First-principles data

We ran PBE on MgLaHg₂ in Fm3̄m ([110] axis strained by +2%, remaining dimensions unchanged) and found that its average nearest-neighbor distance is 3.217 Å, its shortest La–X distance (X in the first shell) is 3.239 Å and its largest La–ligand distance in the first coordination shell is 3.253 Å.
We ran PBEsol+D3(BJ) on GeSi₂O₆ in C222 and found that its conduction-band effective mass is 0.59 m_0.
We ran LDA on PtPdSi in P-62m (-1.5% biaxial strain in the (0001) plane) and found that its average volume per atom is 14 Å^3/atom.
When TiNbCu₄ in Amm2 (biaxial ε_∥ = +1%, (001) plane) is calculated with r²SCAN, the density of states N(E) averaged over approximately E_F ± 0.2 eV is 0.541 states/eV per atom, the strain energy is 1.399 meV/atom and the mean in-plane normal stress in the tension-positive convention is 1.899 GPa.
When ordered Al₀.₅Ga₁.₅O₃ in Cm is calculated with PBEsol, the average nearest-neighbor distance is 1.836 Å, the unit-cell parameter a is 12.20 Å, the unit-cell parameter b is 3.025 Å, the unit-cell parameter c is 5.767 Å and the avg. NN distance at the Al site (6 neighbors) is 2.202 Å.
When Nb₃WO₈ in Cmmm (+1.5% (100) biaxial strain, out-of-plane dimension fixed) is calculated with r²SCAN (remark: doubtful), the strain energy is 9.568 meV/atom.
When Na₆CTe in Pmmm is calculated with PBE, the density of states N(E) averaged over approximately E_F ± 0.2 eV is 0.259 states/eV per atom.
We ran CHGNet 0.3.0 (machine-learned potential) on kesterite-type Cu₂ZnSnS₄ (biaxial ε_∥ = +1%, (001) plane) and found that its average volume per atom is 20 Å^3/atom. Measurements on unstrained Cu2ZnSnS4 (I-4) find a volume of 20.02 Å³/atom (293 K, diffraction).
When Ag2In2SbF in P4mm (at 10 GPa) is calculated with PET-OMAD-S (machine-learned potential), the average volume per atom is 19 Å^3/atom.
We ran GFN1-xTB (tight binding) on ordered In₀.₂₅Al₀.₇₅P₀.₂₅As₀.₇₅ in Pm ([001] axis strained by -2.4%, remaining dimensions unchanged) and found that its strain energy is 3.106 meV/atom and its uniaxial stress (tension positive) is -1.797 GPa.
We ran r²SCAN on a two-dimensional crystal of BaSb₂Te₄ and found that its electron affinity χ is 4.6 eV.
When Sr2TiSnO6 in Fm-3m is calculated with PBE (remark: doubtful), the conduction-band effective mass is 2.96 m_0.
When ordered InSe₀.₈₇₅S₀.₁₂₅ in Cm is calculated with MACE-MPA-0+D3(BJ) (machine-learned potential), the average volume per atom is 30 Å^3/atom.
We ran MACE-MPA-0+D3(BJ) (machine-learned potential) on Cs₂HfCl₆ in Fm3̄m and found that its average volume per atom is 32 Å^3/atom.
We ran revPBE+D3(BJ) on rock-salt AlN and found that its computed band-gap energy is 4.9 eV. In the lab, AlN (2H, P63mc) shows a band gap of 6.2 eV (300 K).
We ran PBEsol on Pd6AlBi in P4/mmm (-0.5% uniaxial strain along [001]) and found that its strain energy is 0.134 meV/atom and its uniaxial stress (tension positive) is -0.586 GPa.
When NiSn in Pm3̄m (constrained to the NiAl lattice) is calculated with SCAN, the net magnetization is 0.0 μ_B/atom.
When β-Si₃N₄ in P6₃/m ([112̄0] axis strained by +3.6%, remaining dimensions unchanged) is calculated with PET-OMat-S (machine-learned potential), the strain energy is 16.56 meV/atom and the uniaxial stress (tension positive) is 13.71 GPa.
When Sr2AgAuAs2 in P-6m2 is calculated with PBE, the density of states N(E) averaged over approximately E_F ± 0.2 eV is 0.031 states/eV per atom.
When Ge2BiSb3Te8 in Pm (-0.8% biaxial strain in the (001) plane) is calculated with rev-vdW-DF2, the unit-cell parameter a is 7.390 Å, the unit-cell parameter b is 4.268 Å, the unit-cell parameter c is 14.09 Å, the ρ_calc is 6.603 g cm⁻³, the average nearest-neighbor distance is 2.985 Å and the shortest Te–X distance (X in the first shell) is 2.840 Å.
When As2S3 in C2/m (on the lattice of As2Se3) is calculated with GW (G₀W₀@PBE), the computed minimum direct band gap is 1.323 eV. Experimentally, unstrained As2S3 (phase not stated) has a smallest direct gap of 2.9 eV (single crystal, optical absorption and reflectivity).
We ran r2SCAN+rVV10 on Ti₃Co₃Ge₂Si in P6̄ (+4.5% shear deformation between [112̄0] and [11̄00]) and found that its density of states N(E) averaged over approximately E_F ± 0.2 eV is 0.693 states/eV per atom.
We ran PBE on wurtzite InN (biaxial ε_∥ = -1.2%, (0001) plane) and found that its strain energy is 3.641 meV/atom and its mean in-plane normal stress in the tension-positive convention is -2.962 GPa.
When KAgTe in P4/nmm (+0.5% axial strain in the [100] direction) is calculated with SCAN, the computed minimum direct band gap is 1.145 eV.
We ran PBE+D3(BJ) on W₃S₅Se in Cm (biaxial ε_∥ = +1%, (001) plane) and found that its frequency of the lowest Γ-point optical mode (negative values denote imaginary frequencies) is 127.8 cm^-1.
We ran SevenNet-l3i5 (machine-learned potential) on LiBiCr₄O₈ in I4̄m2 (remark: doubtful) and found that its shear modulus (VRH average) is 30.67 GPa, its VRH Young's modulus is 85.26 GPa, its polycrystalline Poisson's ratio ν (Hill average) is 0.390, its v_L (polycrystal) is 5.546 km s⁻¹, its v_t (polycrystal) is 2.357 km s⁻¹ and its θ_D^el is 347.9 K.
When Ag₂NiMo₂O₈ in P1̄ is calculated with PBE+U, the computed E_g sampled on the k-grid (possibly larger than the full-zone gap, set to 0 when less than 0.1 eV) is 2.19 eV.
We ran rev-vdW-DF2 on ordered SnSe₀.₅Te₀.₅ in Amm2 (+3% (001) biaxial strain, out-of-plane dimension fixed) and found that its strain energy is 17.28 meV/atom and its mean in-plane normal stress in the tension-positive convention is 3.007 GPa.
We ran PBEsol on HfNbTi₂O₈ in Cm (biaxial ε_∥ = +1.6%, (100) plane) and found that its strain energy is 5.448 meV/atom and its mean in-plane normal stress in the tension-positive convention is 4.394 GPa.
We ran r²SCAN on TiNbC₂ in Imma and found that its density of states N(E) averaged over approximately E_F ± 0.4 eV is 0.304 states/eV per atom and its energy per atom referenced to the R3̄m atomic arrangement is 0.136 meV/atom.
When InGa5AlSb7 in R3m is calculated with r²SCAN (remark: doubtful: it includes the strain energy of another functional's geometry), the E_form is -0.2 eV atom⁻¹.
When GaAlNP in P3m1 is calculated with PET-MAD-S 1.6 (machine-learned potential) (remark: without LO-TO splitting), the highest phonon wavenumber at q = 0 (without LO–TO splitting) is 575 cm^-1.